Within DFT (PBE), CaMnSi (100) (P4/nmm, no. 129) (9.7 Å slab) is found to have a WF of 3.40 eV. SnGeSi14 (Amm2) was studied in revPBE (remark: doubtful), where its m_e* equals 0.31 m_e. YNaOS (112̄0) (P3m1, no. 156) (4.2 Å slab) was studied in DFT (PBE) (remark: doubtful: it includes the strain energy of another functional's geometry), where its surface energy per unit area equals 0.43 J/m^2. A substitutional Mg impurity at the In site (MgIn) in InFe₃O₆ (R3, no. 146) (substitution level 1/4) was studied in DFT (PBE), where its calculated widest DOS gap near the Fermi level E_F equals 0.237 eV and its calculated energy gap between occupied and unoccupied states equals 0.000 eV. Within DFT (PBE), CsSrCl3 (Cmcm) is found to have an ε_∞ (isotropic average) of 2.580 and a directionally averaged long-wavelength refractive index of 1.606. The (112̄0) surface plane of CuInO₂ (copper indium oxide) (P3m1, no. 156) (3.4 Å slab) was studied in revPBE, where its surface energy per unit area equals 0.46 J/m^2. Within DFT (PBEsol), the (11-20) surface of Li2NbBiO6 (R-3) (10.4 Å film) is found to have a mean NN distance of 1.949 Å, a geometric slab thickness excluding atomic radii of 9.723 Å and a minimum atomic pair distance r_min of 1.770 Å. A thin film exposing the (010) face of ordered WGe₀.₅Si₁.₅ (~12 Å slab cut parallel to {110} of the tetragonal parent structure, with Hf occupying the outermost Ge sites) was studied in DFT (PBE), where its electronic DOS in a window of about ±0.2 eV centered on the Fermi energy equals 0.680 states/eV per atom. Within DFT (PBEsol), a substitutional Cu impurity at the Ni site (CuNi) (next to 4 Co, 4 Ni and 4 Pt) in Ni₄Co₃Pt (P4/mmm, no. 123) (25% Cu-doped) is found to have an electronic DOS in a window of about ±0.4 eV centered on the Fermi energy of 1.198 states/eV per atom, a spin polarization P close to the Fermi level of -63.10 %, a total magnetization of the cell of 7.048 μ_B and a largest local magnetic moment (spin contribution) of 1.711 μ_B. An ultrathin sheet of Sn₄TeS₃Se₄ (P3m1, no. 156) (2 layers thick) was studied in DFT (r2SCAN) (remark: doubtful), where its electron affinity χ equals 5.27 eV. Within revPBE, the (110) surface plane of HoS (holmium monosulfide) (Fm3̄m, no. 225) (3.9 Å slab) is found to have a spin polarization P close to the Fermi level of 59.08 % and a largest local magnetic moment (spin contribution) of 4.784 μ_B. The (100) surface of TiVO4 (I-4m2) (7.5 Å film) was studied in DFT (LDA), where its electronic DOS in a window of about ±0.2 eV centered on the Fermi energy equals 0.456 states/eV per atom, its spin polarization P close to the Fermi level equals 70.79 % and its largest local magnetic moment (spin contribution) equals 0.980 μ_B. Within PET-MAD-S 1.6 (machine-learned potential), Al₂InGa₃P₆ (Cm, no. 8) is found to have a heat of formation of -0.56 eV per atom. Within DFT (PBE), a substitutional Cr impurity at the Ni site (CrNi) in Ruddlesden–Popper dipotassium nickel tetrafluoride (substitution level 1/4) is found to have a lattice parameter a of 4.127 Å, a unit-cell parameter c of 13.14 Å, an average nearest-neighbor distance at the 6-coordinate dopant site of 1.969 Å and a ΔV/V (per-atom volumes) of 2.316 %. Within DFT (PBEsol), a neutral Zn-on-W antisite in Ba2ZnWO6 (Fm-3m) (40-atom cell, from the pure elements) is found to have a formation energy E_f of 10.41 eV. An ultrathin sheet of Sc₂Te₃ (scandium sesquitelluride) (R3̄m, no. 166) (thickness 1 layer) was studied in MACE-MPA-0+D3(BJ) (machine-learned potential), where its cleavage energy E_cl equals 0.39 J/m^2. A neutral W interstitial in WTiMo2Te8 (Cm) (24-atom cell) was studied in rVV10, where its largest atomic shift in the host crystal equals 0.752 Å. InGa₂Al₂Sb₅ (R3m, no. 160) was studied in PET-OMAD-S (machine-learned potential), where its lowest zone-center optical phonon frequency (negative if imaginary) equals 28.17 cm-1. ScBiO₂Te (I4mm, no. 107) was studied in DFT (PBE), where its calculated widest DOS gap near the Fermi level E_F equals 0.611 eV and its calculated energy gap between occupied and unoccupied states equals 0.611 eV. Within DFT (r2SCAN), neutral Ga on the Si site (GaSi) in Li₂Ga₂SiGe (P4̄m2, no. 115) (24-atom simulation cell) is found to have an electronic DOS in a window of about ±0.4 eV centered on the Fermi energy of 0.102 states/eV per atom. Within MACE-MPA-0 (machine-learned potential), the neutral N vacancy (VN) (next to 1 Ge and 2 Si) in ordered Ge₁.₅Si₁.₅N₄ (R3, no. 146) (28-site supercell, all Δμ = 0 relative to the elemental phases) is found to have a formation energy E_f of 3.20 eV. In experiments on Cd2P3Cl (C2/c), the band gap is 1.87 eV (powder). Cd₂P₃Cl (C2/c, no. 15) was studied in HSE06@PBE, where its calculated VBM–CBM gap equals 1.84 eV. Experiment gives Al3GaO6 (alloy, R-3c) a band gap of 7.88 eV (film, XPS energy-loss onset). A neutral O vacancy in Al3GaO6 (R-3) (40-atom cell) was studied in r²SCAN+rVV10, where its calculated widest DOS gap near the Fermi level E_F equals 4.276 eV and its calculated energy gap between occupied and unoccupied states equals 4.276 eV. Experimentally, Mo0.5W0.5Se2 (monolayer, P63/mmc) has an optical gap of 1.63 eV (monolayer, 12 K, photoluminescence). Neutral W on the Mo site (WMo) in ordered Mo₀.₅W₀.₅Se₂ (P3̄m1, no. 164) (36-atom simulation cell) was studied in PBE+D3(BJ), where its calculated widest DOS gap near the Fermi level E_F equals 0.805 eV and its calculated energy gap between occupied and unoccupied states equals 0.805 eV.